DFT results

formula	space group	system	functional	remark	result	experiment
K2PbO3	Cmc21, No. 36	N atom occupying an O lattice site (next to 2 Pb), 1 in 18	r2SCAN+rVV10	-	net spin moment of the cell 1 μB; largest spin moment on one atom 0.839 μB	-
ErMn2Ge2	I4/mmm	(100) surface, 3.9 Å film	r²SCAN	doubtful	surface energy 1.26 J/m2	-
LiUBO5	P21/c	-	HSE	-	computed widest gap near the Fermi level 4.016 eV; computed gap between filled and empty levels 4.016 eV	-
In2SnS (110)	I-42d, No. 122	8.8 Å film	HSE	-	computed smallest direct gap 1.192 eV	-
SnSi13	I-4m2, No. 119	neutral missing Si atom (site 3 of 7), 28-atom cell, Sn-rich	HSE	doubtful: it includes the strain energy of another functional's geometry	formation energy 3.75 eV	-
PbN3Br (010)	Pnma, No. 62	8.4 Å film	r2SCAN+rVV10	-	ionization potential 6.30 eV	-
GeSb2Te4	R3m, No. 160	Zn atom occupying a Sb lattice site (site 1 of 2), 1 in 8	HSE	-	computed widest gap near the Fermi level 0.368 eV; computed gap between filled and empty levels 0.000 eV	-
Zn6S5Se	C222	neutral Zn interstitial, 24-atom cell	HSE	-	computed widest gap near the Fermi level 1.924 eV; computed gap between filled and empty levels 1.924 eV	-
Sn5Ge2Si5	Pm, No. 6	Al atom occupying a Si lattice site (site 4 of 5), 20% Al	HSE	-	density of states within about 0.4 eV of the Fermi level 0.135 states/eV per atom	-
ScRhPtIn (100)	I-4m2, No. 119	6.4 Å film	r2SCAN+D3(BJ)-ATM	-	work function 4.00 eV	-
Ag6Cu5Al	Amm2	neutral Cu vacancy (next to 4 Ag and 8 Cu), 36-atom cell	r²SCAN	-	density of states within about 0.4 eV of the Fermi level 0.297 states/eV per atom	-
Cs2Tl3Br5	C2/m, No. 12	neutral missing Tl atom (6-fold site), 30-atom cell	HSE	-	computed widest gap near the Fermi level 3.588 eV; computed gap between filled and empty levels 0.000 eV	-
VAu3 (101)	P4/nmm, No. 129	9.1 Å film	DFT-LDA	-	work function 5.19 eV	-
Ca2Pt2Pd2P3 (100)	I-4m2, No. 119	4.1 Å film	HSE	doubtful	work function 4.17 eV	-
Ge2Si5C5Sn2	R3m, No. 160	Pb atom occupying a Ge lattice site (site 2 of 2), 1 in 6	GGA-PBEsol	doubtful: it relaxed to a cell whose proportions differ from the given one's by over 8%	density of states within about 0.4 eV of the Fermi level 0.177 states/eV per atom	-
L21 ZrAu2In	-	neutral missing In atom, 32-atom cell, from the pure elements	r²SCAN	-	formation energy 0.72 eV	-
SrAuP (100)	Immm, No. 71	4.3 Å film	SOGGA	-	ionization potential 3.68 eV	-
TlAlPo2 (101)	I4/mcm, No. 140	5.4 Å film	r²SCAN	-	computed band gap 1.47 eV	-
Ti3Rh2Pd	P4/mmm, No. 123	-	GGA-PBEsol	-	formation energy -0.68 eV/atom	-
TaW5 (100)	C2/m, No. 12	4.8 Å film	BEEF-vdW	-	density of states within about 0.2 eV of the Fermi level 1.435 states/eV per atom	-
Sr3Ag3Zn7Ga	P1	far pair	HSE12s	doubtful: it includes the strain energy of another functional's geometry	interaction energy of the pair (negative for attraction) 0.037 eV	-
AuAgIn (100)	P4/nmm, No. 129	8.9 Å film	DFT-LDA	doubtful	work function 4.44 eV	-
Al3B2P5	R3m, No. 160	neutral B self-interstitial, 30-atom cell	HSE	doubtful	computed widest gap near the Fermi level 0.878 eV; net spin moment of the cell 0.500 μB; largest spin moment on one atom 0.027 μB	-
TaNb2W2Mo	Amm2	-	SevenNet-0 (machine-learned potential)	-	formation energy -0.19 eV/atom	-
MgPb5S2Se4	P-1	-	RS-DDH+SOC	-	computed widest gap near the Fermi level 0.510 eV; computed gap between filled and empty levels 0.510 eV	-
LaAs2 (001)	P21/c, No. 14	20.3 Å film	HSE	-	computed band gap 0.58 eV	-
Ta3Mo2	I4/mmm, No. 139	Mn atom occupying a Mo lattice site, 1 in 10	DFT-LDA	-	density of states within about 0.4 eV of the Fermi level 0.832 states/eV per atom	-
MnFe4Co (11-20)	P3m1, No. 156	7.3 Å film	GGA-PBEsol	doubtful	work function 4.21 eV	-
O1-NiO2	-	Ge atom occupying a Ni lattice site, 1 in 9	r2SCAN+D3(BJ)	-	substitution energy -2.49 eV	-
Ta4V3	P6/mmm, No. 191	neutral missing Ta atom (14-fold site), 28-atom cell, V-rich	r2SCAN+SOC	doubtful: it includes the strain energy of another functional's geometry	formation energy 3.37 eV	-
α-AgGaO2	-	-	HSE	-	lattice constant a 3.002 Å; lattice constant c 18.57 Å	a = 2.991, c = 18.555 Å (3-layer polytype, powder XRD)
NaIn2BiI6	R3, No. 146	neutral Na antisite on the In site (site 1 of 2), 30-atom cell	HSE	-	computed widest gap near the Fermi level 2.579 eV; computed gap between filled and empty levels 2.579 eV	-